Computed values

Within EAM (force field), Fe2Pt3Ni3 (P4mm) (-2% biaxial strain in the (001) plane) is found to have a volume of 12 Å³/atom. Within PBE, the Ta-Ga compound Ta3Ga2 (P4/mbm) (biaxially strained by +2% in the (110) plane) is found to have a volume of 17 Å³/atom. the Ta-W compound TaW6 (Fmmm) (biaxially strained by -1% in the (010) plane) was studied in GFN1-xTB (tight binding), where its volume equals 17 Å³/atom. Within MACE-MPA-0 (machine-learned potential), the indium gallium sulfide InGaS3 (R-3) (under uniaxial strain of +1.5% in the [0001] direction) is found to have a volume of 21 Å³/atom. Within PBE, DyAl2 (Fd-3m) (remark: not the ground state) is found to have a volume of 21 Å³/atom. Within PET-MAD-S 1.6 (machine-learned potential), TaSiGe2 (P3m1) is found to have a volume of 23 Å³/atom. nitratine (sodium nitrate) (R-3c) (under 6 GPa pressure) was studied in LDA, where its volume equals 10 Å³/atom. Experiment gives NaNO3 (R-3c) at ambient pressure a volume of 12.50 Å³/atom (diffraction). Within MACE-MPA-0 (machine-learned potential), rutile-type ruthenium dioxide (biaxially strained by +1.2% in the (001) plane) is found to have a volume of 11 Å³/atom. In the lab, unstrained RuO2 (P42/mnm) shows a volume of 10.45 Å³/atom (diffraction). Within RPBE, the Mn-Pt-Ni compound Mn2PtNi (Pmmm) (remark: doubtful) is found to have a volume of 12 Å³/atom. cubic perovskite CsCdF3 (Pm-3m) (+3.6% uniaxial strain along [001]) was studied in r2SCAN, where its volume equals 18 Å³/atom. In (I4/mmm) was studied in PET-OMAD-S (machine-learned potential), where its volume equals 26 Å³/atom. In the lab, it shows a volume of 26.02 Å³/atom (diffraction). Within PET-MAD-S 1.6 (machine-learned potential), the magnesium zinc oxide MgZn5O6 (P3m1) is found to have a volume of 12 Å³/atom. Within PBEsol, titanium dioxide (TiO2) (Pnma) is found to have a volume of 17 Å³/atom. Measurements on TiO2 (P42/mnm) find a volume of 10.39 Å³/atom (diffraction). the magnesium cadmium zinc oxide Mg2CdZn5O8 (Cm) (biaxially strained by -0.5% in the (001) plane) was studied in MACE-MPA-0 (machine-learned potential), where its volume equals 13 Å³/atom. CdGePBi (R3m) was studied in r2SCAN, where its volume equals 26 Å³/atom. Within SevenNet-0 (machine-learned potential), Ba2LaAg3O6 (P4/mmm) (+4.5% biaxial strain in the (110) plane) is found to have a volume of 19 Å³/atom. Within r2SCAN+D3(BJ), YPaO4 (I41/amd) (+1.5% biaxial strain in the (001) plane) is found to have a volume of 13 Å³/atom. MnO (R-3m) was studied in PBE, where its volume equals 11 Å³/atom. As measured, MnO (Fm-3m) has a volume of 10.96 Å³/atom (diffraction). Within PBE+U, olivine-type cobalt(III) phosphate is found to have a volume of 12 Å³/atom. Within LDA, NaLaZr2O6 (I-42m) is found to have a volume of 13 Å³/atom. Cs2Co4Zn2O7 (P42/mnm) was studied in PBE+U, where its volume equals 14 Å³/atom. the tungsten chromium oxide WCrO6 (Cmm2) was studied in PBE, where its volume equals 14 Å³/atom. Within PBEsol, the palladium nickel silicide PdNiSi (P3m1) is found to have a volume of 13 Å³/atom. the Ag-Co-Al compound AgCoAl (I4mm) (biaxially strained by +4.5% in the (001) plane) was studied in PBE, where its volume equals 15 Å³/atom.